Simulation summary

Task: estimate the LDA result for MgGeN2 (magnesium germanium nitride) (space group P-6m2) (remark: doubtful).
Answer: mean Fermi velocity 1.998 10⁵ m/s

Q: What does WC give for hexagonal close-packed aluminum (remark: doubtful)?
A: The mean Fermi velocity is 14.81 10⁵ m/s.

Task: estimate the PBE result for L12 LaSn3 (space group Pm-3m).
Answer: mean Fermi velocity 6.034 10⁵ m/s, shear modulus (Hill average) 23.37 GPa, Young's modulus (Hill average) 60.74 GPa, elastic constant C11 70.97 GPa, elastic constant C12 40.32 GPa and elastic constant C44 31.00 GPa
When it is measured, the Young's modulus is 64 GPa (nanoindentation), the C11 is 70.5 GPa (295 K, inelastic neutron scattering), the C12 is 42 GPa (295 K, inelastic neutron scattering) and the C44 is 33.5 GPa (295 K, inelastic neutron scattering).

Task: estimate the BLYP result for L12 Ag3Au (space group Pm-3m) (remark: doubtful).
Answer: mean Fermi velocity 10.20 10⁵ m/s

Task: estimate the LDA result for TaAs2 (tantalum diarsenide) (space group I4/mmm) (remark: doubtful).
Answer: mean Fermi velocity 9.029 10⁵ m/s

Q: What does PBE give for NiErSb (space group F-43m)?
A: The mean Fermi velocity is 0.988 10⁵ m/s and the largest spin moment on one atom is 2.638 μB.

Task: estimate the PBEsol result for L12 TiPd3 (space group Pm-3m).
Answer: mean Fermi velocity 2.515 10⁵ m/s, shear modulus (Hill average) 102.3 GPa, Young's modulus (Hill average) 263.9 GPa, elastic constant C11 307.3 GPa, elastic constant C12 159.2 GPa and elastic constant C44 127.1 GPa

Q: What does LDA give for PbTiCSn (space group Pmm2) (at 3 GPa) (remark: doubtful)?
A: The mean Fermi velocity is 4.115 10⁵ m/s.

Task: estimate the LDA result for TiMoN2 (space group P-3m1) (on the lattice of HfMoN2).
Answer: mean Fermi velocity 3.377 10⁵ m/s

Q: What does RPBE give for dhcp lanthanum (remark: doubtful)?
A: The mean Fermi velocity is 2.450 10⁵ m/s.

Task: estimate the PBEsol result for AlGaNAs (space group P3m1) (under biaxial strain of -1.6% in the (0001) plane) (remark: doubtful).
Answer: mean Fermi velocity 4.425 10⁵ m/s

Q: What does PBEsol give for Ni2NCl (space group P-4m2)?
A: The mean Fermi velocity is 1.454 10⁵ m/s.